DFT results

crystal, symmetry, system, functional, remark, result, experiment
monoclinic ordered W0.5Mo0.5S2, #6, -, GGA-PBE, -, calculated band gap E_g 0.84 eV, "W0.5Mo0.5S2 (alloy, P63/mmc): band gap 1.4 eV (photoluminescence at ambient conditions)"
beta-AlCo, -, "neutral Al-site vacancy, 32-atom cell, Al-rich", LDA, doubtful: it includes the strain energy of another functional's geometry, ΔE_f 3.62 eV, -
tetragonal CuAl, #123, -, PET-OMAD-S (machine-learned potential), -, formation energy from the elements -0.18 eV per atom, CuAl (C2/m): formation enthalpy -9.5 kcal/mol (298 K)
rhombohedral CdPbTe2, #160, "2D sheet, 1 layer", LDA, doubtful, ionization potential (IP) 5.39 eV, -
monoclinic AgNa5K2Se4, #8, -, PBE+D3, doubtful: it includes the strain energy of another functional's geometry, formation energy from the elements -0.98 eV per atom, -
CuPt-type In0.5Ga0.5As, -, "neutral antisite As on the In sublattice, 28-atom cell, from the pure elements", r²SCAN+D3(BJ)-ATM, -, ΔE_f 1.97 eV, -
cubic AlPtMo6, #200, -, MACE-MPA-0 (machine-learned potential), -, volume per atom 15.7 Å³ per atom, -
rhombohedral Al4GaP3As2, #160, -, WC, doubtful: it includes the strain energy of another functional's geometry, formation energy from the elements -0.51 eV per atom, -
monoclinic Cu3Ag2Ni, #12, -, EAM (force field), without LO-TO splitting, top zone-centre optical mode 231 cm-1, -
rhombohedral ordered GaP0.25As0.75, #160, "neutral Ga self-interstitial, 32-atom cell, from the pure elements", GGA-PBEsol, doubtful, ΔE_f 2.75 eV, -
cubic AlNiMnSi(110) surface, #216, 4.0 Å film, r²SCAN, -, magnetic moment per atom 0.85 Bohr magnetons per atom, -
trigonal Pt2ZrSe6, #164, -, r²SCAN+D3(BJ), -, lattice constant a 3.738 Å; c-axis lattice parameter 16.72 Å, -